Computed values

[r2SCAN+D3(BJ)] CsRb2I3Br6 (#12) (remark: doubtful: it includes the strain energy of another functional's geometry): E_form = -1.33 eV per atom
[vdW-DF2] Hf4VC5 (R-3m), neutral Hf vacancy (site 2 of 2), 30-atom cell: average DOS within approximately ±0.4 eV of the Fermi level = 0.280 states/eV per atom
[HSE06] fergusonite YTaO4 (#15): lattice parameter along the a axis = 6.966 angstrom, lattice parameter b = 10.96 angstrom, unit-cell parameter c = 5.048 angstrom [measured: b = 10.922 Å (powder X-ray diffraction, on the paper's own axes)]
[EV93] Ag2GeS3 (Cc): hole effective mass mh* harmonically averaged over directions = 0.668 m_0
[HSE06] W3Al8, slab model of the (100) surface, ~13 Å slab cut parallel to {320} of the tetragonal parent structure, with Cu occupying the outermost Al sites: WF = 4.34 eV
[PBEsol] MgZn4S4Te (R3m), (11-20) surface, 3.9 Å film: specific surface energy = 0.34 J/m^2
[HSE12s] HfZr2S2Se4 (#8) (remark: doubtful): electron effective mass m* = 0.56 m_0
[mBEEF] Sr8Rh5 (#221): average DOS within approximately ±0.4 eV of the Fermi level = 0.623 states/eV per atom
[r2SCAN+D3(BJ)] MgZn6O7 (R3m), neutral H interstitial, 42-atom cell, from the pure elements: E_form = 1.67 eV
[r2SCAN] Co4Zn (#87), (101) surface plane, 8.9 Å thin film: WF = 4.19 eV
[HSE06] PbTi3O7 (#11), Sb incorporated on the Ti sublattice (Sb_Ti) (site 3 of 3), 1/12 substitution: calculated largest eigenvalue gap in the neighborhood of the Fermi level = 2.573 eV, calculated energy of the lowest unoccupied state relative to the highest occupied state = 0.628 eV, cell spin magnetic moment = 1 Bohr magnetons, maximum spin magnetic moment on a single atom = 0.298 Bohr magnetons
[HSE06] TaNi5 (#12), (100) surface plane, 11.4 Å thin film: average DOS within approximately ±0.2 eV of the Fermi level = 0.383 states/eV per atom